Computed values

| formula | symmetry | case | theory | result | observed |
|---|---|---|---|---|---|
| Si2CGe | R3m | substitutional phosphorus on the germanium site, 25% P | DFT (PBE) | lattice constant a 3.565 Å; lattice constant c 17.52 Å; mean distance from the doped site to its 4 nearest neighbours 2.128 Å; change in volume per atom -0.937 % | - |
| LiZnP | F-43m | - | SCAN | volume 15.4 Å³/atom | volume 16.08 Å³/atom (diffraction) |
| tetragonal SrTiO3 | I4/mcm | - | r2SCAN+D3(BJ)-ATM | energy of formation -3.50 eV/atom | SrTiO3 (Pm-3m): formation enthalpy -3.477 eV/atom (298 K) |
| TiAlO3 | R3c | neutral Ti vacancy, 40-atom cell | hybrid DFT (HSE06) | net spin moment of the cell 4 μB; largest spin moment on one atom 0.632 μB | - |